Computed values

Within r2SCAN meta-GGA, an O interstitial (Oᵢ) in Sr₄Pd₅Zn₃ [P6̄m2] is found to have an E_b of one added O atom of 3.30 eV, a relaxation volume of one O interstitial of 9.6 Å³ and a total magnetic moment of the cell with one extra O atom relative to the pristine cell of 0.00 Bohr magnetons.
Heusler Co₂MnSb (double counting: fixed, kelvin: 600) was studied in r2SCAN+DMFT at 600 K with a fixed double counting, paramagnetic, where its DMFT gap in the paramagnetic phase equals 0.0 eV, its maximum persistent local magnetic moment along one axis in the paramagnetic state (DMFT) equals 3.55 Bohr magnetons and its maximum instantaneous local moment along a single axis (DMFT) equals 3.70 Bohr magnetons.
The (001) face of Sr₃SiCl₂ [Immm] was studied in r2SCAN+rVV10, where its valence band maximum below the vacuum level equals 1.8 eV.
Within r2SCAN meta-GGA, the (001) face of Ca₂AuN [Cmcm] is found to have an E_vac − E_F of 3.1 eV.
Within HSE06 hybrid DFT, tetragonal hafnium oxide is found to have a calculated direct gap E_g^dir of 6.45 eV. In experiments on HfO2 (monoclinic, P21/c), the smallest direct gap is 5.61 eV (powder, 300 K, diffuse reflectance).
Within r2SCAN meta-GGA, the (101̄) face of Ba₂Zn₃F₁₀ [C2/m] is found to have a surface formation energy of 0.6 J/m².
FeCo₂Al₂ [I4/mmm] was studied in r2SCAN meta-GGA, where its crystal density equals 6.13 g/cm³, its energy relative to the most stable decomposition products equals 123 meV atom⁻¹, its cohesive energy equals 4.58 eV/atom and its D(E_F) equals 0.16 per eV per atom.
Within RPBE, the (110) face of TaSi [Immm] is found to have a ΔE_CO* (RPBE) of -1.247 eV.
Within r2SCAN meta-GGA, Mg₃Al₄Mo(HPO₄)₄(PO₄)₄·8H₂O [P1] is found to have a crystal density of 2.58 g/cm³ and a cohesive energy of 4.84 eV/atom.
Within r2SCAN meta-GGA, the N self-interstitial (Nᵢ) in wurtzite-derived manganese germanium nitride is found to have an E_b of one added N atom of -2.64 eV, a relaxation volume of one N interstitial of 8.0 Å³ and a total magnetic moment of the cell with one extra N atom relative to the pristine cell of 1 Bohr magnetons.
Within r2SCAN+rVV10, the (100) surface of NaSn3Se4 [I4/mmm] is found to have an E_vac − E_F of 4.6 eV.
Within r2SCAN meta-GGA, NiPdGe₂ [P2₁/m] is found to have a DFT-r2SCAN adsorption energy of atomic fluorine of -0.743 eV.
Ti3AlC2 [P63/mmc] was studied in DFT (PBEsol), where its bulk modulus B equals 168 GPa. When it is measured, the bulk modulus is 165 GPa (295 K).
Hf2Be2In [P4/mbm] was studied in r2SCAN meta-GGA, where its shear modulus G equals 99 GPa and its Young modulus equals 235 GPa.
Fe₅B₂ [Cmmm] was studied in r2SCAN meta-GGA, where its volume per atom equals 10 Å3/atom.
Within r2SCAN meta-GGA, the (0001) face of Bi₂Mg₄O₉ [P3̄c1] is found to have a surface formation energy of 1.3 J/m².
Tb₂NiIr [P2₁/m] was studied in r2SCAN meta-GGA, where its bulk modulus B equals 96 GPa.
CsPbIBr₂ (cesium lead iodide dibromide) [Pnma] was studied in r2SCAN meta-GGA, where its volume per atom equals 41 Å3/atom.
Yb2O3 [Ia-3] was studied in r2SCAN meta-GGA, where its bulk modulus B equals 156 GPa. As measured, it has a bulk modulus of 155 GPa (polycrystal, compiled measured moduli).
Cs2SnAs2Se6 [P-3] was studied in G₀W₀@r2SCAN, where its quasi-particle gap from single-shot GW equals 1.06 eV.
Within r2SCAN+rVV10, Bi₆TeO₁₂ [R3̄] is found to have a crystal density of 8.96 g/cm³, an energy relative to the most stable decomposition products of 17 meV atom⁻¹ and a cohesive energy of 4.08 eV/atom.
Within r2SCAN meta-GGA, the (101̄4) face of GeAs₄Te₇ [P3̄m1] is found to have a surface formation energy of 0.2 J/m².
The (111) face of La₃Ir₂O₁₀ [C2/m] was studied in r2SCAN meta-GGA, where its E_vac − E_F equals 5.2 eV.
CaGaGe [P63/mmc] was studied in r2SCAN+rVV10, where its magnetic moment equals 0.0 Bohr magnetons per atom.
Within r2SCAN meta-GGA, a neutral vacant Ca site (Va_Ca) in Ca₃Ag₈ [Im3̄m] is found to have a change in net spin moment caused by a single vacancy of 0.00 Bohr magnetons.
Within r2SCAN meta-GGA, SrPd3Zn2 [P6/mmm] is found to have a bulk modulus B of 104 GPa.
Within r2SCAN meta-GGA, Magnéli phase Ti₉O₁₇ is found to have a bulk modulus B of 206 GPa.
The (100) face of InRe₄C₁₄O₁₄I₃ [C2/c] was studied in r2SCAN+rVV10, where its surface formation energy equals 0.1 J/m².
MoPd₄ [R3̄m] was studied in r2SCAN meta-GGA, where its magnetic moment equals 0.0 Bohr magnetons per atom.
AgMgGaTe₃ [C222] was studied in r2SCAN+rVV10, where its bulk modulus B equals 45 GPa.
Within r2SCAN+rVV10, the (102̄) face of CaGa(HAsO₄)(AsO₄)·2H₂O [P2₁] is found to have a valence band maximum below the vacuum level of 6.8 eV.
The (301) face of Pd₄Pt₄Cd [I4/mmm] was studied in r2SCAN meta-GGA, where its E_vac − E_F equals 5.2 eV.